At the DFT (PBEsol) level, V₂Pt₃Zn (P4/mmm) ((110)-plane biaxial strain: +0.8%) shows a theoretical bandgap energy of 0.00 eV.
At the HSE12s level, PtTaNbTe6 (Cm) shows a theoretical bandgap energy of 0.00 eV.
Experimentally, PbO (α, P4/nmm) has a band gap of 1.96 eV (direct). At the B1WC level, lead(II) oxide (Amm2) shows a theoretical bandgap energy of 2.16 eV.
As measured, VO2 (P21/c) has a band gap of 0.6 eV. According to PBEsol+SOC, vanadium dioxide (C2/m) has a theoretical bandgap energy of 0.00 eV.
In the lab, Sr2IrO4 (K2NiF4-type layered perovskite, I41/acd) shows a band gap of 0.41 eV (single crystal, 10 K, reflectance spectroscopy with Kramers-Kronig analysis). At the DFT (PBEsol) level, distrontium iridium tetroxide (P2/m) shows a theoretical bandgap energy of 0.00 eV.
Measurements on GaAs0.5Sb0.5 (alloy, F-43m) find a band gap of 0.81 eV. At the HSE06 hybrid DFT level, Ga₂SbAs (P6̄m2) shows a theoretical bandgap energy of 0.00 eV.
According to HSE06 hybrid DFT, Si₅C (Fmmm) has a theoretical bandgap energy of 0.00 eV.
At the SCAN level, Pb₂BiTaO₆ (C2/m) shows a theoretical bandgap energy of 1.92 eV.